compound; space group; case; measured; theory; calculated band gap [eV]
Mg3Y6Al2In; Immm; +1.5% shear strain between [010] and [001]; -; DFT (r2SCAN); 0.00
AgBa2CuS4; P4/mmm; -; -; r²SCAN+rVV10; 0.00
C4NbSi2W; P3m1; -; -; AM05; 0.00
BInPSb; R3m; -; -; LDA+SOC; 0.25
LiMgP; R-3m; -; LiMgP (cubic MgAgAs type (C1b, half-Heusler), F-43m): band gap 2.3 eV (powder, 300 K, UV-Vis diffuse reflectance); hybrid DFT (HSE06); 2.20
As2Mg; I4122; strained +5.4% in shear between [110] and [001]; -; hybrid DFT (HSE06); 1.47
Hf3O8Zr; P2/m; -; -; DFT (LDA); 3.63
FeIrNi; I4mm; -; -; LDA (VWN); 0.00
lanthanum digermanide; R-3m; -; LaGe2 (phase not stated): band gap 0 eV (a metal, no gap); SCAN; 0.00
CsPRb2; Fm-3m; fixed CsRb2As cell; -; SG4; 0.71
TaZnGaMg; I-4m2; -; -; rMS-RPBEl; 0.00
CrB2; R-3m; -; CrB2 (P6/mmm): band gap 0 eV (a metal, no gap); HSE12s+SOC; 0.00
RbAgAlF6; C2; -; -; DFT (LDA); 0.00
CdHg4S8Zn3; P3m1; -; -; hybrid DFT (HSE06); 1.08
Gd2O2Se; P-3m1; -; band gap 3.6 eV (powder); hybrid DFT (HSE06); 3.05
delafossite cuprous aluminate; R-3m; -0.8% uniaxial strain parallel to [11-20]; -; DD-RSH-CAM; 4.41
GeLi2MgTe4; I-4; under biaxial strain of -1% in the (001) plane; -; r²SCANh; 1.98
K2LiNaSeTe; I212121; -; -; DSH; 4.11
Ruddlesden-Popper barium orthostannate; I4/mmm; +1% uniaxial strain parallel to [110]; -; r²SCANh+SOC; 4.23
barium azide; Fddd; -; -; hybrid DFT (HSE06); 4.96
Cu5Ni; P-6m2; -; -; hybrid DFT (HSE06); 0.00
As2Br3SbSr6; C2/m; -; -; mTASK; 2.91
CuTi2Zr; P4/mmm; -; -; vdW-DF-C09; 0.00
Al3Ni2Pt; P4/mmm; -; -; hybrid DFT (HSE06); 0.00